Simulation summary

| Compound | Space group | System | expt. | Method | Remark | Result |
|---|---|---|---|---|---|---|
| PtNi3PbSi | P3m1 | - | - | SevenNet-l3i5 (machine-learned potential) | - | average volume per atom 14.7 Å³ per atom |
| MoSeTe | - | free-standing 2D crystal, uniaxial strain εyy = +0.75%, y in-plane and ⊥ shortest lattice vector | - | HSE06@PBE | doubtful | electron affinity (EA) 3.88 eV |
| RuFe2Ni | P4/mmm | P = 20 GPa | - | PBE | - | cell parameter a 2.944 angstrom; length of lattice vector c 5.143 angstrom; calculated density 10.11 g cm⁻³; mean NN distance 2.408 angstrom; minimum first-shell coordination distance d_min of Ni 2.395 angstrom; longest Ni–neighbour distance in the first coordination sphere 2.944 angstrom |
| FeCoB2 | Pmn2_1 | under biaxial strain of +3% in the (001) plane | - | PBEsol | - | cell parameter a 3.077 angstrom; b lattice parameter 5.399 angstrom; length of lattice vector c 3.843 angstrom; calculated density 7.095 g cm⁻³; mean NN distance 1.957 angstrom; minimum first-shell coordination distance d_min of B 1.837 angstrom |
| InGaZnO4 | R3m | under biaxial strain of -1.6% in the (0001) plane | unstrained InGaZnO4 (amorphous): electron mass 0.34 m_e | RPBE | - | electron effective mass 0.20 mₑ |
| MnS | R-3m | - | MnS (F-43m): volume 21.95 Å³/atom (diffraction) | PBEsol+U | - | average volume per atom 17.7 Å³ per atom |
| Sr2SnTiO6 | Fm-3m | +2.4% uniaxial strain along [110] | - | PBEsol | - | calculated density 5.708 g cm⁻³; mean NN distance 2.126 angstrom; minimum first-shell coordination distance d_min of Ti 1.934 angstrom; longest Ti–neighbour distance in the first coordination sphere 1.961 angstrom; mean strain normal to the load axis -0.594 % |
| VWS4 | P-6m2 | - | - | PBE | doubtful: it includes the strain energy of another functional's geometry | formation energy from the elements -0.92 eV/atom |
| GeSSe | P3m1 | +1% uniaxial strain along [1-100] | - | PBE+D3(BJ) | - | lowest Γ-point phonon frequency excluding acoustic modes (imaginary reported as negative) 146.0 cm⁻¹ |
| Ga2NSb | R3m | - | - | PBE+SOC | - | DOS near EF (about ±0.2 eV) 0.313 states/eV per atom; average Fermi velocity 5.039 10⁵ m/s |
| AgCu2Sn | P-6m2 | - | - | r2SCAN | - | cell parameter a 4.117 angstrom; length of lattice vector c 4.843 angstrom; calculated density 8.260 g cm⁻³; mean NN distance 2.542 angstrom |
| open-framework Si (Si24) | Cmcm | - | smallest direct gap 1.39 eV (powder, optical absorption edge) | HSE06@PBE | - | computed min. direct gap 1.135 eV |